Computed values

crystal & symmetry & measured & functional & atomic volume [Å^3/atom] \\
\hline
orthorhombic europium(III) fluoride & - & volume 12.74 Å³/atom (diffraction) & B3LYP & 13.2 \\
monoclinic BGSe & No. 7 & volume 26.01 Å³/atom (93 K, diffraction) & rVV10 & 27.5 \\